{"formula": "TaW2Mo3 (010) surface", "sg": "#35", "case": "9.0 Å thick film", "xc": "GGA-PBEsol", "surface energy [J/m²]": 3.18}
{"formula": "VTaC2", "sg": "P4/mmm", "xc": "r²SCAN", "density of states within about 0.4 eV of the Fermi level [states/eV per atom]": 0.488}
{"formula": "Sr2MgH6", "case": "thin film exposing the (10-10) face, ≈9-Å-thick layer with the outermost H substituted by Cl, indices in the ordered crystal's lattice basis", "xc": "GGA-PBEsol", "ionization energy [eV]": 3.96}
{"formula": "PdNiGeSi (010) surface", "sg": "#11", "case": "6.9 Å thick film", "xc": "GGA-PBE", "surface energy [J/m²]": 1.32}
{"formula": "Cs2NiO2 (110) surface", "sg": "#139", "case": "9.2 Å thick film", "xc": "PET-OMat-S (machine-learned potential)", "surface energy [J/m²]": 0.13}
{"formula": "GeSi2N4", "sg": "#6", "xc": "GGA-PBEsol", "mean distance from Ge to its 4 nearest neighbours [Å]": 1.813}
{"formula": "Ga2Al2GeO8", "sg": "#8", "case": "neutral Al vacancy (V_Al) (4-fold site), 26-atom supercell, elemental reference states", "xc": "revPBE", "remark": "doubtful: it includes the strain energy of another functional's geometry", "formation energy [eV]": 11.51}
{"formula": "ordered Sn0.5Si1.5GeC", "sg": "#156", "xc": "r²SCAN", "volume [Å³ per atom]": 17.0}
{"formula": "α-germanium monoselenide", "case": "2D sheet, 2L", "xc": "rev-vdW-DF2", "ionization energy [eV]": 4.72, "measured": "GeSe (orthorhombic (GeS-type, Pnma)): ionisation energy 5.47 eV (photoemission)"}
{"formula": "magnesium cobaltite", "sg": "#63", "xc": "DFT-LDA", "volume [Å³ per atom]": 8.2}
{"formula": "hexagonal Gd2O3", "sg": "P-3m1", "case": "(0001) surface, 11.7 Å film", "xc": "HSE06+D3(BJ)", "ionization energy [eV]": 6.92}
{"formula": "pilsenite (Bi4Te3)", "sg": "R-3m", "case": "(11-20) surface, 8.9 Å film", "xc": "GGA-PBEsol", "mean distance to the nearest neighbour [Å]": 2.961, "distance between the film's outermost nuclei [Å]": 6.467, "shortest distance between two atoms [Å]": 2.869}
{"formula": "ilmenite-type ZnTiO3", "sg": "R-3", "xc": "GGA-PBEsol", "volume [Å³ per atom]": 10.2}
{"formula": "RuPdGe2 (010) surface", "sg": "#31", "case": "11.6 Å thick film", "xc": "GGA-PBE", "work function [eV]": 4.69}
{"formula": "niningerite (magnesium sulphide)", "case": "(001) surface, 7.8 Å thick film", "xc": "RPBE+D3", "electron affinity [eV]": 2.53}
{"formula": "Ru2CuAl", "sg": "#31", "case": "Ge at the Al position (Ge_Al), 25% Ge substitution", "xc": "GGA-PBE", "density of states within about 0.4 eV of the Fermi level [states/eV per atom]": 1.014}
{"formula": "MgAgAs-type LuNiSb (110) surface", "case": "10.9 Å thick film", "xc": "GGA-PBEsol", "work function [eV]": 3.80}
{"formula": "CrGe2Se3", "sg": "#71", "xc": "DFT-LDA", "density of states within about 0.4 eV of the Fermi level [states/eV per atom]": 0.275, "spin polarisation near the Fermi level [%]": 93.82, "largest spin moment on one atom [μB]": 3.963}
{"formula": "ordered CuIn0.5Al0.5O2", "sg": "#164", "case": "Zn at the Al position (Zn_Al), 1 out of 4", "xc": "GGA-PBEsol", "lattice constant a [Å]": 3.108, "lattice constant c [Å]": 11.49, "mean distance from the doped site to its 6 nearest neighbours [Å]": 2.137, "change in volume per atom [%]": 2.136}
{"formula": "Ti3Ta2Ru5", "sg": "#10", "xc": "GGA-PBEsol", "volume [Å³ per atom]": 14.7}
{"formula": "YSc3B8", "sg": "#191", "xc": "r²SCAN", "density of states within about 0.4 eV of the Fermi level [states/eV per atom]": 0.276}
{"formula": "NiCu2 (010) surface", "sg": "#71", "case": "14.1 Å thick film", "xc": "vdW-DF-cx", "work function [eV]": 4.62}
{"formula": "ordered LiCl0.6Br0.4 (11-20) surface", "sg": "#166", "case": "3.6 Å thick film", "xc": "HSE", "electron affinity [eV]": 1.58}
{"formula": "ordered Cd0.25Zn0.75S0.5Se0.5", "sg": "#156", "case": "neutral Cd vacancy (V_Cd), 32-atom supercell, elemental reference states", "xc": "SevenNet-l3i5 (machine-learned potential)", "formation energy [eV]": 2.14}